Simulation summary

Experiment gives GeO2 (rutile, P42/mnm) a band gap of 4.68 eV (10 K, optical absorption). When tetragonal GeO₂ (germanium dioxide) (I4₁/amd, no. 141) is calculated with HSE06@PBE, the theoretical band gap Eg is 4.81 eV. We ran r2SCAN meta-GGA on orthorhombic MgPtZn (Imma, no. 74) and found that its theoretical band gap Eg is 0.00 eV. We ran HSE06 hybrid DFT on a (110) slab of tetragonal YScN₂ (P4/mmm, no. 123) (film thickness 7.0 Å) and found that its theoretical band gap Eg is 1.10 eV. We ran DFT (PBE) on tetragonal Ba₄Hf₂Zr₂S₁₁O (I4/mmm, no. 139) and found that its theoretical band gap Eg is 0.62 eV. When a (010) slab of orthorhombic Zr₂SiGe (Pmn2₁, no. 31) (film thickness 7.0 Å) is calculated with DFT (PBEsol), the theoretical band gap Eg is 0.00 eV. When a (001) slab of orthorhombic SnSi₃ (Pmma, no. 51) (11.4-Å-thick slab passivated with hydrogen) is calculated with DFT (PBEsol), the theoretical band gap Eg is 0.00 eV. When the (11-20) surface of TiSi3C4 (P3m1) (6.3 Å film) is calculated with HSE06 hybrid DFT, the theoretical band gap Eg is 1.88 eV. We ran HSE06@PBE on a (100) slab of tetragonal Ga₂AlP₂As (I-4m2, no. 119) (film thickness 7.8 Å) and found that its theoretical band gap Eg is 1.81 eV.